Task: estimate the PET-OMat-S (machine-learned potential) result for SrCaSc4O8 (F-43m) (+0.75% biaxial strain in the (110) plane) (remark: without LO-TO splitting).
Answer: highest-frequency Γ mode without LO–TO splitting 614 cm-1

Task: estimate the r²SCAN result for delafossite CoO2Pd (+1.6% biaxial strain in the (10-10) plane).
Answer: electronic density of states near the Fermi level (within about 0.2 eV) 0.138 states/eV per atom, strain energy Es 7.526 meV/atom and mean biaxial stress (tension positive) 7.357 GPa

Q: What does HSE give for AlCV2 MAX phase (#194) (-3% uniaxial strain along [11-20])?
A: The electronic density of states near the Fermi level (within about 0.2 eV) is 0.390 states/eV per atom, the strain energy Es is 10.03 meV/atom and the axial stress under uniaxial loading (tensile positive) is -9.225 GPa.

Task: estimate the WC result for trigonal HgMg2S4Zn (#156) (at 4 GPa).
Answer: calculated direct band gap 1.230 eV

Task: estimate the HSE12s result for hexagonal MoP.
Answer: calculated band gap Eg 0.0 eV
Experiment gives it a band gap of 0 eV (a metal, no gap).

Task: estimate the BEEF-vdW result for LiIrTe2 (R-3m).
Answer: volume per atom 24 Å^3/atom

Task: estimate the PET-MAD-S 1.6 (machine-learned potential) result for cubic BaMoO3 (+2.4% biaxial strain in the (001) plane).
Answer: volume per atom 14 Å^3/atom

Q: What does r2SCAN0 give for monoclinic C2CaN2Se2 (#15) (+1.2% uniaxial strain along [010])?
A: The calculated band gap Eg is 5.1 eV.